Computed values

Calculations on Cu3VSeS3 (space group R3m, No. 160) with PBE0 yield a calculated energy band gap of 2.78 eV.
Measurements on SiO2 (phase not stated) find a band gap of 9.0 eV (300 K). Calculations on β-tridymite SiO2 (space group P6_3/mmc, No. 194) with HSE06@PBE yield a calculated energy band gap of 7.17 eV.
Calculations on PbCd3Se4 (space group Cm, No. 8) ((100)-plane biaxial strain: +2.4%) with HSE06@PBE yield a calculated energy band gap of 1.55 eV.
With PBE+D3(BJ), we obtain for WMoSSe3 (space group P3m1, No. 156) (+2% [11-20] uniaxial strain) a calculated energy band gap of 0.66 eV.
With LDA, we obtain for PtPd (space group Pm-3m, No. 221) (same cell size and shape as CoPd) a calculated energy band gap of 0.00 eV.
Calculations on a sheet of In6TeSe3S2 with PBE yield a calculated energy band gap of 1.43 eV.
With HSE06@PBE, we obtain for CO2 (space group P6422) a calculated energy band gap of 8.68 eV.
Experiment gives unstrained CdTe (F-43m) a band gap of 1.44 eV. Calculations on CdTe (ε = +1% along [001], all other strain components zero) with SCAN yield a calculated energy band gap of 0.97 eV.
Calculations on Na2HfMoO6 (space group R3, No. 146) with PBEsol yield a calculated energy band gap of 1.85 eV.
With PBEsol0, we obtain for Ge6SSe2Te3 (space group C2/m) (remark: doubtful: the step to a band edge, which was taken from another method's bands, may not hold here) a calculated energy band gap of 0.99 eV.
When InP (P63mc) is measured, the band gap is 1.42 eV (nanostructure, 300 K, photoluminescence). With GW (G0W0 from LDA), we obtain for wurtzite InP (sheared by +2.25% between the [11-20] and [1-100] axes) a calculated energy band gap of 0.96 eV.
With r2SCAN, we obtain for a sheet of Al2SeS (same cell size and shape as Ga2SeS) a calculated energy band gap of 2.30 eV.